{"formula": "Hf2FeIn", "sg": "P4/mmm", "xc": "WC", "remark": "doubtful: it includes the strain energy of another functional's geometry", "formation energy [eV per atom]": -0.25}
{"formula": "Ba2MgN6C6O6", "sg": "R-3, #148", "xc": "hybrid DFT (HSE06)", "theoretical smallest direct gap [eV]": 5.741}
{"formula": "CdGeSe", "sg": "P3m1, #156", "xc": "rev-vdW-DF2", "volume [Å³ per atom]": 23.4}
{"formula": "CaPd4O8", "sg": "R-3m, #166", "xc": "DFT (r2SCAN)", "volume [Å³ per atom]": 14.1}
{"formula": "Pt3AuSn8", "sg": "R-3, #148", "case": "at 3 GPa", "xc": "DFT-PBEsol", "density of states within about 0.4 eV of the Fermi level [states/eV per atom]": 0.485}
{"formula": "ZrCrN2", "sg": "P-6, #174", "xc": "rev-vdW-DF2", "volume [Å³ per atom]": 10.8}
{"formula": "Cd2Al2SiGeO8F2", "sg": "C2, #5", "case": "-2.4% axial strain in the [010] direction", "xc": "mBJ", "theoretical band gap [eV]": 5.12}
{"formula": "TaNbO", "sg": "P4mm, #99", "xc": "MS2", "density of states within about 0.2 eV of the Fermi level [states/eV per atom]": 0.581}
{"formula": "LiCa2RuO6", "sg": "I4/m, #87", "xc": "PBEsol+DMFT", "largest lasting moment of a d shell in the paramagnet [μB]": 0.520, "largest instantaneous moment of a d shell [μB]": 1.750, "mass enhancement of the quasiparticles": 1.341}
{"formula": "WSeTe", "case": "freestanding sheet", "xc": "WC", "remark": "doubtful", "ionization potential [eV]": 4.67}
{"formula": "BaCu2O2", "sg": "I41/amd", "xc": "DFT (LDA)", "theoretical smallest direct gap [eV]": 1.408}
{"formula": "Sn2V2STe7", "sg": "P3m1, #156", "xc": "r²SCAN+D3(BJ)", "theoretical band gap [eV]": 0.00}
{"formula": "α-selenious anhydride", "case": "-3.6% axial strain in the [100] direction", "xc": "PBE0", "onset of strong absorption (10 per μm) [eV]": 6.144, "reflectance at 589 nm [%]": 10.48, "refractive index at 589 nm": 1.958, "extinction coefficient at 589 nm": 0.000, "refractive index at 193 nm": 2.907, "extinction coefficient at 193 nm": 0.432, "measured": "unstrained SeO2 (P42/mbc): refractive index = 1.76 (at 589 nm)"}
{"formula": "Rb2CsRuF6", "sg": "Fm-3m, #225", "xc": "SevenNet-l3i5 (machine-learned potential)", "remark": "without LO-TO splitting", "highest zone-center phonon frequency [cm⁻¹]": 519}
{"formula": "C20H10N2", "sg": "P-1, #2", "case": "at 2 GPa", "xc": "PET-OMat-S+D3(BJ) (machine-learned potential)", "volume [Å³ per atom]": 8.9, "measured": "C20H10N2 (P-1) at ambient pressure: volume = 10.24 Å³/atom (100 K, diffraction)"}
{"formula": "15R-SiC", "sg": "R3m", "case": "+1.6% uniaxial strain along [1-100]", "xc": "DFT-PBEsol", "hole mass (harmonic mean over directions) [m_e]": 0.712, "energy relative to the unstrained cell [meV/atom]": 3.757, "uniaxial stress, positive in tension [GPa]": 7.307, "measured": "unstrained SiC (4H, P63mc): hole mass = 1 m_e (density-of-states)"}
{"formula": "Rb2Ag2ZrSe4", "sg": "C222", "xc": "PET-MAD-S 1.6 (machine-learned potential)", "remark": "without LO-TO splitting", "highest zone-center phonon frequency [cm⁻¹]": 273}
{"formula": "Ti2V4Pd3", "sg": "Fmm2, #42", "case": "+4.5% shear deformation between [010] and [001]", "xc": "DFT-PBEsol", "density of states within about 0.2 eV of the Fermi level [states/eV per atom]": 1.323, "energy relative to the unstrained cell [meV/atom]": 7.691, "shear stress [GPa]": 3.768}
{"formula": "Cd3Zn5S6Te2", "sg": "P3m1, #156", "xc": "PET-OMAD-S (machine-learned potential)", "volume [Å³ per atom]": 23.4}
{"formula": "PdAg2Zn2", "sg": "R-3m, #166", "xc": "PET-OMat-S (machine-learned potential)", "elastic constant C44 [GPa]": 32.74, "Poisson's ratio (Hill average)": 0.374, "longitudinal speed of sound in a polycrystal [km/s]": 3.821, "transverse speed of sound in a polycrystal [km/s]": 1.715, "elastic Debye temperature [K]": 229.2}
{"formula": "NbPd2", "sg": "Immm", "xc": "hybrid DFT (HSE06)", "density of states within about 0.2 eV of the Fermi level [states/eV per atom]": 0.451, "mean Fermi velocity [10⁵ m/s]": 7.400}
{"formula": "WCo2Al3", "sg": "P4/mmm", "xc": "DFT (LDA)", "volume [Å³ per atom]": 12.3}
{"formula": "SrAlBr6", "sg": "Fm-3m", "xc": "DFT (r2SCAN)", "density of states within about 0.2 eV of the Fermi level [states/eV per atom]": 1.144}
{"formula": "PtCu5", "sg": "P4/mmm, #123", "xc": "BEEF-vdW", "formation energy [eV per atom]": -0.05}